Simulation summary

Compound & Symmetry & experiment & Method & Remark & Average volume per atom [Å^3/atom] \\
\hline
chrysoberyl (Al₂BeO₄) & - & volume = 8.12 Å³/atom (298 K, diffraction) & vdW-DF-cx & - & 8.2 \\
CrB-type NiB & - & volume = 8.02 Å³/atom (diffraction) & r2SCAN0 & - & 7.7 \\
TiCl₄ & P2₁/c & volume = 29.62 Å³/atom (150 K, diffraction) & rVV10 & - & 28.3 \\
YAG (Al₅Y₃O₁₂) & - & volume = 10.83 Å³/atom (diffraction) & B3LYP & - & 11.0 \\
α-SnO & P4/nmm & volume = 17.48 Å³/atom (diffraction) & RPBE & - & 22.1 \\
thiospinel Rh₂CuS₄ & - & volume = 16.76 Å³/atom (diffraction) & HSE06+D3 & - & 16.2 \\
Ga₃Rh & P4₂/mnm & Ga3Rh (Cmc21): volume = 15.56 Å³/atom (diffraction) & PET-OMATPES (a learned potential that was trained on r2SCAN), at its own relaxed structure and not DFT's & - & 17.3 \\
C15 Pt₂Ho & - & volume = 18.23 Å³/atom (diffraction) & rVV10 & - & 19.4 \\
diaspore (AlO₂H) & - & volume = 7.38 Å³/atom (diffraction) & revPBE & - & 7.8 \\
C1b SnPtMn & - & volume = 20.48 Å³/atom (diffraction) & revPBE+D3 & - & 19.2 \\
beta-FeSO₄ & - & volume = 11.81 Å³/atom (293 K, diffraction) & RPBE & - & 13.1 \\
TeCl₄ & C2/c & volume = 30.23 Å³/atom (diffraction) & revPBE+D3 & - & 29.6 \\
hcp Ho & - & volume = 31.12 Å³/atom (diffraction) & B3LYP & - & 32.4 \\
scheelite-type MoCaO₄ & I4₁/a & volume = 12.98 Å³/atom (diffraction) & PBE0 & - & 13.1 \\
C14 Mg₂Ca & - & volume = 28.62 Å³/atom (diffraction) & HSE06+D3 & - & 26.8 \\
Nb4AlC3 & P63/mmc & - & vdW-DF2 & - & 13.7 \\
perovskite SnCaO₃ & - & volume = 12.42 Å³/atom (diffraction) & MS2 & - & 12.5 \\
Os2Si3 & Pbcn & volume = 13.74 Å³/atom (diffraction) & DFT (PBEsol) & - & 13.9 \\
diamond (C) & - & volume = 5.67 Å³/atom (313 K, diffraction) & AM05 & - & 5.6 \\
tephroite (Mn₂SiO₄) & - & volume = 11.61 Å³/atom (diffraction) & HSEsol & - & 11.3 \\
spinel CoCr2O4 & Fd-3m & volume = 10.34 Å³/atom (diffraction) & DFT (PBEsol) & - & 9.9 \\
AuTeI & P2₁/c & volume = 32.36 Å³/atom (diffraction) & OFR2 & - & 33.1 \\
α-Cd₃As₂ & I4₁/acd & volume = 25.36 Å³/atom (100 K, diffraction) & MACE-MPA-0 (a learned potential that was trained on PBE), at its own relaxed structure and not DFT's & - & 27.1 \\
Pt₃Co & Pm3̄m & volume = 14.06 Å³/atom (diffraction) & DFT (PBE) & - & 14.7 \\
rock-salt KF & - & volume = 19.11 Å³/atom (diffraction) & vdW-DF-cx & - & 19.2 \\
Heusler AlHfNi₂ & Fm3̄m & - & rVV10 & - & 14.3 \\
A15 GaMo₃ & - & volume = 15.06 Å³/atom (40 K, diffraction) & RPBE & - & 15.5 \\
PbAg₇P₃S₁₂ & P2₁/c & volume = 21.37 Å³/atom (293 K, diffraction) & RPBE & it relaxed far from the starting structure & 25.3 \\
tetragonal AuCsCl₃ perovskite & I4/mmm & volume = 30.49 Å³/atom (diffraction) & HSEsol & - & 30.0 \\
GaMnNi₂ & Fm3̄m & - & BEEF-vdW & - & 12.5 \\
MnSO4 & Cmcm & volume = 12.09 Å³/atom (diffraction) & B3LYP & - & 12.6 \\
ThBa₃Se₇ & Imm2 & - & vdW-DF2 & - & 34.7 \\